Formula & Space group & Theory & Result & lab value \\
\hline
Cs2AgBiCl6 double perovskite & Fm-3m & revPBE+D3 & E$_f$ -1.48 eV per atom & - \\
Bi4GeTe7 & P-3m1 & MS2 & average volume per atom 32.5 A^3/atom & - \\
CaPtO3 & Cmcm & HSEsol & G$_{iso}$ 87.4 GPa; effective isotropic Young modulus Y 226 GPa; isotropic Poisson's ratio 0.295; C$_{11}$ 416 GPa; C$_{12}$ 108 GPa; C$_{13}$ 73.8 GPa & - \\
terbium iron garnet (Tb$_3$Fe$_5$O$_{12}$) & - & r²SCAN+U, at 300 K with vibrations & average volume per atom 12.1 A^3/atom & volume = 12.02 Å³/atom (diffraction) \\